Computed values

Tl2PdF3I in Amm2 by SevenNet-l3i5 (machine-learned potential) => volume 23.6 Å³ per atom
SrTiO₃ in R-3c by MS-B86bl => volume 12.3 Å³ per atom [expt.: SrTiO3 (Pm-3m): volume = 11.91 Å³/atom (diffraction)]
Hf₂Si₂CGe₃ in Cmm2 by DFT-r2SCAN => volume 18.4 Å³ per atom
In₂Ga₂S₃Te in Pm by DFT-PBEsol => volume 23.4 Å³ per atom
Ca5Pb4Al in P4/mmm, at 1 GPa by r2SCAN+rVV10 => volume 27.8 Å³ per atom
NbVRu₄Zn₂ in P4/mmm by DFT-PBEsol => volume 13.7 Å³ per atom
Co₄Cu₃Ni in Immm by DFT-PBEsol => volume 10.8 Å³ per atom
Ta₄ReTe₁₀ in Cm, ε_biax = +2% in the (001) plane by rVV10 => volume 28.4 Å³ per atom